K2Au2I3F3 (Fmm2)
functional: PBE
calculated E_gap: 0.4 eV

magnetite (Fe3O4) (Fd-3m)
functional: r2SCAN
remark: not the ground state
cell volume per atom: 11 A^3/atom
experimental value: volume 10.56 Å³/atom (diffraction)

ZrTi3O8 (C2/m), +2% isotropic strain within the (001) plane
functional: GFN1-xTB (tight binding)
elastic strain energy: 5.828 meV per atom
⟨σ∥⟩ (tension positive): 4.814 GPa

MgCdCl4, sheet
functional: HSE06
calculated Eg (direct): 5.409 eV

GaAl2As2P (Cm)
functional: AM05
calculated Eg (direct): 1.583 eV

La4Se3S2O2 (Amm2)
functional: B3LYP
calculated E_gap: 2.3 eV

Cd2SSe (P3m1), +3% uniaxial strain parallel to [0001]
functional: PET-MAD-S 1.6 (machine-learned potential)
cell volume per atom: 27 A^3/atom

L12 PdCu3 (Pm-3m), fixed AuCu3 cell
functional: PBEsol
bulk modulus K: 136 GPa

TiCSi2O8 (C2)
functional: MACE-MPA-0 (machine-learned potential)
formation enthalpy: -2.4 eV atom⁻¹

Ta3Nb2VN6 (P3), +2.4% biaxial strain in the (0001) plane
functional: MACE-MPA-0 (machine-learned potential)
elastic strain energy: 17.30 meV per atom
⟨σ∥⟩ (tension positive): 10.11 GPa

PbSb2O6-type calcium metaantimonate (P-31m)
functional: MACE-MPA-0 (machine-learned potential)
cell volume per atom: 14 A^3/atom
experimental value: volume 13.27 Å³/atom (294 K, diffraction)

LiMn2N2F2 (Cm), +1% isotropic strain within the (001) plane
functional: PBE
remark: not the ground state
magnetic moment: 1.0 μB/atom

CdCu5O6 (P3m1), at p = 8 GPa
functional: PBE
cell volume per atom: 12 A^3/atom

NaPt4Sb2 (R-3m)
functional: r2SCAN
mean density of states in a window of roughly ±0.2 eV centred on EF: 0.504 states/eV per atom

SbAl3P3As (Pmm2)
functional: revPBE
mean density of states in a window of roughly ±0.2 eV centred on EF: 0.210 states/eV per atom

MoSi2-type Au2Al (I4/mmm)
functional: PBE+D3(BJ)-ATM
mean density of states in a window of roughly ±0.2 eV centred on EF: 0.237 states/eV per atom
mean Fermi speed: 11.60 10⁵ m/s

body-centered cubic tin
functional: rev-vdW-DF2
mean density of states in a window of roughly ±0.4 eV centred on EF: 0.597 states/eV per atom

Zn3S2Se (Cc)
functional: LDA
mass density: 4.785 g/cm³
average nearest-neighbor distance: 2.314 Å
cell length a: 6.607 Å
b-axis lattice constant: 11.45 Å
cell length c: 6.604 Å
β (conventional cell): 109.4 degrees

Nb4C3N (Pm-3m)
functional: PET-MAD-S 1.6 (machine-learned potential)
cell volume per atom: 11 A^3/atom

B2 CoFe (Pm-3m)
functional: SCAN
cell volume per atom: 11 A^3/atom
experimental value: volume 11.66 Å³/atom (diffraction)

silver chromium disulfide (R3m), -2% isotropic strain within the (0001) plane
functional: PBEsol
cell volume per atom: 17 A^3/atom
experimental value: unstrained AgCrS2 (R3m): volume 18.11 Å³/atom (diffraction)

PdSeS (Pca21)
functional: rev-vdW-DF2
cell length a: 5.772 Å
b-axis lattice constant: 5.675 Å
mass density: 5.931 g/cm³
average nearest-neighbor distance: 2.301 Å
d_min(Se–first shell): 2.274 Å
longest Se–neighbour distance in the first coordination sphere: 2.474 Å

SrBaZr2O6 (Fm-3m)
functional: rigid-ion Morse (force field)
polycrystalline longitudinal sound velocity: 7.448 km s⁻¹
speed of sound (shear waves, polycrystal): 4.234 km s⁻¹
ΘD (elastic): 573.6 K

HfNbGe2Si2 (C2), +0.5% uniaxial strain parallel to [010]
functional: PBE
calculated E_gap: 0.0 eV

CoPt3Ni4Si8 (Cm)
functional: SevenNet-0 (machine-learned potential)
formation enthalpy: -0.6 eV atom⁻¹

Zr2CrB2 (P4/mbm)
functional: PET-OMat-S (machine-learned potential)
remark: not the ground state
Hill-averaged shear modulus GH: 112.7 GPa
Young's modulus (Voigt–Reuss–Hill average): 277.2 GPa
elastic tensor component C11: 278.1 GPa
elastic tensor component C12: 128.0 GPa
elastic tensor component C13: 98.81 GPa
elastic tensor component C33: 330.8 GPa

Ti2TaNbB8 (Pmmm), -1.5% biaxial strain in the (100) plane
functional: PBEsol
longest Nb–neighbour distance in the first coordination sphere: 2.414 Å
out-of-plane strain normal to (100): 0.595 %

SnPtTe4 (P-3m1)
functional: optB88-vdW
remark: without LO-TO splitting
highest Γ-point phonon frequency: 154 cm^-1

Si4C3Ge (P-4m2)
functional: rSCAN
calculated E_gap: 0.0 eV

Co3NiGeSi3 (Pm)
functional: LDA
remark: doubtful: it includes the strain energy of another functional's geometry
formation enthalpy: -0.6 eV atom⁻¹

NbZrC2 (P4/mmm), fixed HfZrC2 cell
functional: PBEsol
average nearest-neighbor distance: 2.319 Å
average nearest-neighbor distance at the 6-coordinate Nb site: 2.319 Å

Si2CGe (R3m), -0.5% uniaxial strain along [0001]
functional: MACE-MPA-0 (machine-learned potential)
cell volume per atom: 15 A^3/atom